Calculated properties

| Compound | Space group | expt. | Functional | Result |
|---|---|---|---|---|
| Ca2Sr2Ba2CsH5S4 | #139 | - | HSE06 | calculated band gap 3.33 eV |
| 4H-MnBaO3 | #194 | - | r²SCAN | calculated band gap 2.34 eV |
| potassium bismuth oxide KBiO3 | #163 | - | r²SCAN | volume 17.2 A^3/atom |
| Ge2As2Te5 | #186 | - | rev-vdW-DF2 | E_form -0.04 eV per atom |
| lithium barium gallium nitride LiBaGaN2 | #14 | - | r2SCAN+U, at the ground state's structure | Ce(III) 5d level depth below EC (est.) 0.54 eV |
| magnesium zinc selenide MgZn4Se5 | #119 | - | HSE06 | calculated band gap 2.65 eV |
| AgSrSF | #129 | - | r2SCAN+rVV10 | density 5.53 g/cm^3; ΔE vs. competing phases -28 meV per atom; cohesive energy per atom 4.57 eV per atom |
| MgCdHfTe4 | I-4 | - | r2SCAN+rVV10 | net spin moment 0.00 μB/atom |
| IrSc4BiSb4I30 | #1 | - | r2SCAN with spin-orbit coupling | CB-edge spin splitting Δc from r2SCAN 16 meV; linear spin-splitting coefficient at the conduction band minimum (r2SCAN) 0.21 eV Å; Rashba-like share of the spin pattern at the bottom of the conduction band (r2SCAN meta-GGA) 47 %; single-axis share of the spin texture at the conduction band minimum in r²SCAN 97 %; r2SCAN overall share of conduction-band-edge spins along a single axis 96 %; valence-band-edge valley splitting calculated with r²SCAN 0.000 meV |
| B3 BeTe | - | bulk modulus 66.8 GPa (zinc blende (B3), powder, 300 K) | r2SCAN+rVV10 | bulk modulus 61 GPa |
| magnesium oxide MgO2 | #58 | MgO2 (Pa-3): optical gap 4.41 eV (nanostructure, UV-Vis absorption) | HSE06 | calculated band gap 5.68 eV |
| (100) CuPd(HCO3)(NO3)3 surface | #4 | - | r2SCAN+U+rVV10 | ionization potential 6.79 eV |
| β-AgI | #186 | band gap 2.8 eV (wurtzite, 300 K) | G0W0 with spin-orbit coupling | calculated band gap 2.65 eV |
| potassium vanadium oxide KV2O5 | #12 | - | r²SCAN | maximum local magnetic moment 0.37 μB; saturation magnetisation μ_0M_s 0.00 T; energy by which FM order is favored over the best competing order -3.3 meV per magnetic atom |
| Pt5GeSb | #123 | - | r²SCAN | bulk modulus 204 GPa |
| Al3GaSb2As2 | #115 | - | HSE06 with spin-orbit coupling | calculated band gap 1.34 eV |
| Bi4S3F6 | #220 | - | r²SCAN | density 6.45 g/cm^3; ΔE vs. competing phases 267 meV per atom; cohesive energy per atom 3.27 eV per atom |
| MgWO4 | C2/m | MgWO4 (P2/c): band gap 4.95 eV (77 K, excitation threshold of thermally stimulated luminescence) | HSE06 | calculated band gap 5.90 eV |
| palladium platinum tin sulfide PdPt2Sn3S3 | #29 | - | r2SCAN+rVV10 | net spin moment 0.00 μB/atom |
| (001) InZn4Cd11PTe15 surface | #8 | - | r²SCAN | surface energy per unit area 0.28 J m-2 |
| Al2Te2Se | #9 | - | r2SCAN+rVV10 | net spin moment 0.00 μB/atom |
| ZnSiP2 | #33 | ZnSiP2 (I-42d): smallest direct gap 2.96 eV (298 K) | HSE06 | calculated lowest direct bandgap 2.22 eV |
| Hf2Bi2N | P-3m1 | - | r²SCAN | density 11.95 g/cm^3; ΔE vs. competing phases 50 meV per atom; cohesive energy per atom 5.24 eV per atom; electronic DOS g(EF) 0.40 per eV per atom |
| Sc2HfGe7Te12 | C2/m | - | r2SCAN+rVV10 | G-modulus 28 GPa; Young's modulus 68 GPa |